DFT results

GGA-PBE predicts that MnGeO3 ilmenite (+2% uniaxial strain along [0001], other dimensions held) has a largest local magnetic moment (spin contribution) of 4.769 Bohr magnetons. As measured, unstrained MnGeO3 (R-3) has an ordered moment of 4.6 μB (for Mn, 4.2 K, time-of-flight neutron powder diffraction). PBE+U predicts that Rb2CoZnF6 in P4/mmm has a largest local magnetic moment (spin contribution) of 2.810 Bohr magnetons. PBE+U predicts that Ag2MnC2O6 in P21/c has a largest local magnetic moment (spin contribution) of 4.640 Bohr magnetons. LDA gives an ultrathin sheet of VTe2 (on the lattice of TaTe2) a largest local magnetic moment (spin contribution) of 0.870 Bohr magnetons. GGA-PBE gives cubic perovskite KMnF3 (spins alternating (111) planes) a largest local magnetic moment (spin contribution) of 4.807 Bohr magnetons. When KMnF3 (perovskite, Pm-3m) is measured, the ordered moment is 5.1 μB (for Mn, neutron diffraction). PBE+U gives Ba2NiZn2F10 in No. 12 a largest local magnetic moment (spin contribution) of 1.830 Bohr magnetons. LDA predicts that Ba2NiWO6 in Fm-3m has a largest local magnetic moment (spin contribution) of 1.565 Bohr magnetons. Measurements on it find an ordered moment of 2.3 μB (perovskite, for Ni, neutron diffraction). r²SCAN predicts that GdNaInHg in No. 129 has a largest local magnetic moment (spin contribution) of 7.155 Bohr magnetons. HSE gives VSnS4 in No. 10 (on the lattice of VSnSe4) a largest local magnetic moment (spin contribution) of 1.194 Bohr magnetons. r²SCAN predicts that Ca2Cu2CrO5 in No. 65 has a largest local magnetic moment (spin contribution) of 3.360 Bohr magnetons. PBE+U gives MnTiO3 in No. 161 a largest local magnetic moment (spin contribution) of 4.103 Bohr magnetons. Experimentally, it has an ordered moment of 3.9 μB (for Mn, 2 K, neutron diffraction). GGA-PBE gives V5Pd9P7 in Amm2 a largest local magnetic moment (spin contribution) of 1.420 Bohr magnetons. GGA-PBEsol gives LiFeS2 in C2/m (remark: not the ground state) a largest local magnetic moment (spin contribution) of 0.986 Bohr magnetons. GGA-PBE predicts that AgCrS2 in No. 160 (spins alternating (10-10) planes) has a largest local magnetic moment (spin contribution) of 2.961 Bohr magnetons. In experiments on AgCrS2 (R3m), the ordered moment is 2.66 μB (for Cr, at 1.5 K, by neutron diffraction, on a powder). PBE0 gives La2NiSnO6 in No. 14 (spins ferromagnetic) a largest local magnetic moment (spin contribution) of 1.729 Bohr magnetons. GGA-PBE gives Li2CoCl4 in Cmmm (+1.6% uniaxial strain along [100]) a largest local magnetic moment (spin contribution) of 2.548 Bohr magnetons, an energy relative to the unstrained structure of 0.523 meV per atom and an axial stress under uniaxial loading (tensile positive) of 0.520 GPa. In experiments on unstrained Li2CoCl4 (Cmmm), the ordered moment is 2.1 μB (for Co, 1.5 K, zero-field neutron powder diffraction). PBE+U predicts that Cr2SnO5 in No. 36 has a largest local magnetic moment (spin contribution) of 2.970 Bohr magnetons. PBE+U predicts that NaLaMnO4 in No. 129 has a largest local magnetic moment (spin contribution) of 2.970 Bohr magnetons. GGA-PBE predicts that YNiGa4 in No. 63 has a largest local magnetic moment (spin contribution) of 0.000 Bohr magnetons. GGA-PBEsol predicts that Na2CoGeO4 in Pmn21 (-1% biaxial strain in the (100) plane) has a largest local magnetic moment (spin contribution) of 2.487 Bohr magnetons, an energy relative to the unstrained structure of 1.397 meV per atom and an average of the two in-plane principal stresses (tension taken as positive) of -1.485 GPa. Experiment gives unstrained Na2CoGeO4 (phase not stated) an ordered moment of 3 μB (for Co, 1.2 K). HSEsol gives CrGaS2Cl2 in No. 25 a largest local magnetic moment (spin contribution) of 3.050 Bohr magnetons. HSE gives VCl2 in C2/m (+4.5% shear strain between [010] and [001]) a largest local magnetic moment (spin contribution) of 2.619 Bohr magnetons. PBE+U predicts that Cs4Mn3CoF12 in No. 166 has a largest local magnetic moment (spin contribution) of 4.660 Bohr magnetons. GGA-PBE gives cubic perovskite RbMnF3 a largest local magnetic moment (spin contribution) of 4.513 Bohr magnetons. GGA-PBE predicts that BaSr2VAs3 in No. 64 has a largest local magnetic moment (spin contribution) of 1.750 Bohr magnetons. GGA-PBE gives wolframite-type NiWO4 (-1% biaxial strain in the (100) plane) a largest local magnetic moment (spin contribution) of 1.547 Bohr magnetons. In the lab, NiWO4 (P2/c) shows an ordered moment of 2.25 μB (for Ni, by neutron diffraction, on a single crystal). GGA-PBEsol predicts that GdYbAl2O6 in No. 164 (remark: 4f moments left out) has a largest local magnetic moment (spin contribution) of 6.767 Bohr magnetons. GGA-PBEsol gives Sr3Mn2O8 in No. 166 a largest local magnetic moment (spin contribution) of 1.580 Bohr magnetons. PBE+U gives VAl2O4F in P32 a largest local magnetic moment (spin contribution) of 1.920 Bohr magnetons. PBE+D2 gives MnCoOS in No. 8 (-1% uniaxial strain along [010]) a largest local magnetic moment (spin contribution) of 3.604 Bohr magnetons. AM05+U gives NaCrO2 in No. 12 a largest local magnetic moment (spin contribution) of 2.878 Bohr magnetons. GGA-PBE gives filled skutterudite LaFe4Sb12 a largest local magnetic moment (spin contribution) of 0.331 Bohr magnetons.